{"formula": "trigonal ordered Al0.875In0.125P", "sg": "P-3m1", "xc": "r²SCAN", "calculated energy band gap [eV]": 0.0}
{"formula": "C4H3FeO4P", "sg": "Cc", "xc": "rVV10", "calculated energy band gap [eV]": 3.0}
{"formula": "As2Te5", "sg": "C2/m", "case": "-1% biaxial strain in the (100) plane", "xc": "HSE06+D3(BJ)", "calculated energy band gap [eV]": 0.0}
{"formula": "CaPb2Te3", "sg": "Immm", "case": "-1% uniaxial strain along [010]", "xc": "BLYP", "calculated energy band gap [eV]": 1.3}
{"formula": "rhombohedral C6F15P", "sg": "R-3", "case": "pressure: 1.5 GPa", "xc": "HSE06+D3", "calculated energy band gap [eV]": 6.3}
{"formula": "orthorhombic CrMo5Ta6", "sg": "Immm", "case": "under biaxial strain of +3% in the (010) plane, other dimensions fixed", "xc": "HSE", "calculated energy band gap [eV]": 0.0}
{"formula": "tetragonal ordered In0.6Ga0.4As0.6Sb0.4", "sg": "I-4m2", "case": "uniaxially strained by -2.4% along [100], zero transverse strain", "xc": "HSE", "calculated energy band gap [eV]": 0.3}
{"formula": "hexagonal S4TiW", "sg": "P-6m2", "xc": "rev-vdW-DF2", "calculated energy band gap [eV]": 0.0}
{"formula": "Al3N2As", "sg": "I-4m2", "case": "-1.5% biaxial strain in the (001) plane", "xc": "HSEsol", "calculated energy band gap [eV]": 0.0}
{"formula": "FeGe2", "sg": "I4/mcm", "xc": "HISS", "calculated energy band gap [eV]": 0.0, "measured": "band gap = 0 eV (metallic, no gap)"}
{"formula": "ScSe2", "sg": "Pma2", "case": "on the lattice of LaSe2", "xc": "HSE", "calculated energy band gap [eV]": 0.5}
{"formula": "trigonal Mg3Se4Te2Zn3", "sg": "P3m1", "case": "lattice parameters set to Mg3Cd3Se4Te2 values", "xc": "GGA-PBEsol", "calculated energy band gap [eV]": 0.5}
{"formula": "trigonal Ge3S4Te2", "sg": "P-3m1", "xc": "HSE", "calculated energy band gap [eV]": 0.0}
{"formula": "tetragonal S2Sb2Te", "sg": "I4/mmm", "xc": "GGA-PBEsol", "calculated energy band gap [eV]": 0.0}
{"formula": "tetragonal Cd2OTe", "sg": "I-42d", "xc": "HSE", "calculated energy band gap [eV]": 0.5}
{"formula": "tetragonal Cu2Pb4VZr", "sg": "P4mm", "xc": "HSE12s", "calculated energy band gap [eV]": 0.0}